First-principles data

Calculations on the (1 0 0) surface plane of In2GaP3 (Imm2) (film 6.0 angstroms in thickness) with HSE06@PBE yield an ionization potential of 5.6 eV.
Calculations on a neutral O-site vacancy (V_{O}) (site 1 of 4) in Mg4CdCuO6 (P2/m) (cell size N_atoms = 24) with LDA (remark: doubtful: the moment doesn't fit the electron count, so bands are partly filled on this k-mesh) yield a calculated largest eigenvalue gap in the neighborhood of the Fermi level of 1.845 eV and a calculated highest occupied to lowest unoccupied eigenvalue gap of 0.000 eV.
Calculations on the (1 1 0) surface plane of LiGaS2 (lithium gallium sulfide) (I-42d) (film 8.0 angstroms in thickness) with PBE yield a surface formation energy of 0.5 J/m^2.
Calculations on the (0 0 1) surface plane of ordered Ge0.5Si0.5O2 (P21) (film 7.0 angstroms in thickness) with PBE+D3 (remark: doubtful: it includes the strain energy of another functional's geometry) yield a surface formation energy of 1.5 J/m^2.
Calculations on substitutional Ga on the Si site (Ga_{Si}) in SiGe2C (P-4m2) (substitution level 1/8) with PBEsol yield a substitution energy of 0.4 eV.
With MACE-MPA-0 (machine-learned potential), we obtain for Pd2CdHg3Al2 (Pm) a volume of 20 Å³/atom.
Calculations on substitutional O on the B site (O_{B}) (site 1 of 2) in rhombohedral molybdenum diboride (substitution level 1/16) with PBEsol yield a substitution energy of 1.1 eV.
With r²SCAN, we obtain for Ga2Al3Sb5 (Imm2) a volume of 29 Å³/atom.
With MACE-MPA-0 (machine-learned potential), we obtain for Pb2LaNbS3O3 (Pmm2) (remark: doubtful: the cell and its end members may not have kept one structure) an energy relative to the composition-weighted average of Pb2LaNbO6 and Pb2LaNbS6 in their Pmm2 forms of -21.57 meV atom⁻¹.
With HSE06@PBE, we obtain for a (001) slab of HfO2 (hafnium dioxide) (ca. 10 Å thick) a calculated direct gap Eg,dir of 5.609 eV.
Calculations on the (11-20) surface plane of CoAl (cobalt aluminide) (P-6m2) (film 8.1 angstroms in thickness) with LDA yield a near-Fermi-level density of states (DOS, window half-width ≈ 0.2 eV) of 0.876 states/eV per atom and a largest single-site spin moment (m_max) of 0.950 μB.
With PBEsol, we obtain for ordered Hf0.5Ti0.5Si2 (F222) (remark: doubtful: it includes the strain energy of another functional's geometry) an enthalpy of formation of -0.6 eV per atom.
Calculations on LuTaO4 (lutetium tantalate) (P2/c) with PBE (remark: doubtful) yield an orientationally averaged effective hole mass (harmonic average) of 2.109 m_0.
Calculations on the (1 0 0) surface plane of ordered Mg0.5Zn0.5F2 (Cmmm) (film 13.4 angstroms in thickness) with HSE06@PBE yield a conduction band minimum below the vacuum level of 4.3 eV.
Calculations on MgCd2ZnS4 (P3m1) with PW91 yield a me* of 0.17 m_0.
With PBE0, we obtain for ordered Hg0.5Zn0.5S (P3m1) a calculated largest eigenvalue gap in the neighborhood of the Fermi level of 2.365 eV and a calculated highest occupied to lowest unoccupied eigenvalue gap of 2.365 eV.
Calculations on the (1 1 0) surface plane of NbZrCN (P4/mmm) (film 9.0 angstroms in thickness) with LDA (remark: doubtful: it includes the strain energy of another functional's geometry) yield a surface formation energy of 1.8 J/m^2.
With LDA, we obtain for the (1 1 0) surface plane of cubic indium(III) phosphide (F-43m) (film 8.2 angstroms in thickness) an ionization potential of 5.4 eV. In experiments on the (110) surface of InP (F-43m), the ionisation energy is 5.85 eV ((110) face, photoemission).
Calculations on the (0 1 0) surface plane of marcasite-type chromium diantimonide (film 13.8 angstroms in thickness) with PBEsol (remark: not the ground state) yield a surface formation energy of 1.1 J/m^2.
Calculations on Al substituting for Si (next to 2 Ge, 4 Ti and 3 Zr) in ZrTiSiGe (Pm) (25% Al) with PBE yield a near-Fermi-level density of states (DOS, window half-width ≈ 0.4 eV) of 0.417 states/eV per atom.
With PBE, we obtain for NiAgCu2Al2 (P4mm) a volume of 14 Å³/atom.
Calculations on Mg2CdC3N6 (C2/m) with rVV10 (remark: doubtful: it includes the strain energy of another functional's geometry) yield an enthalpy of formation of -0.5 eV per atom.
Calculations on Sn substituting for In (site 1 of 2) in In3Ga2AlP6 (P1) (1 in 9) with PBE (remark: doubtful: it includes the strain energy of another functional's geometry) yield a substitution energy of 1.3 eV.
With r²SCAN, we obtain for the (0 1 0) surface plane of SbPO4 (antimony(III) phosphate) (P21/m) (film 18.2 angstroms in thickness) an ionization potential of 7.0 eV.